crystal, space group, system, theory, average volume per atom [A^3/atom], experiment
orthorhombic CoNbGe, Pnma, +1.5% uniaxial strain parallel to [001], DFT-r2SCAN, 14.0, -
WAlGe, I4mm, -, PBEsol+SOC, 14.9, -
Pb3Ge3S2Se4, P-3m1, -, DFT-r2SCAN, 24.8, -
Sr2ZrSnO6, P4/mmm, -, DFT-r2SCAN, 13.9, -
monoclinic HfIn2SiO7, Cm, +0.8% uniaxial strain parallel to [001], DFT-PBEsol, 13.5, -
cubic NdGaO3 (NGO), Pm-3m, -, MACE-MPA-0 (machine-learned potential), 11.7, NdGaO3 (Pnma): volume 11.44 Å³/atom (diffraction)
hexagonal ZnMgGe, P63/mmc, -, DFT-r2SCAN, 18.6, -
Mo4SiC2P, P-6m2, -, SCAN+rVV10, 12.6, -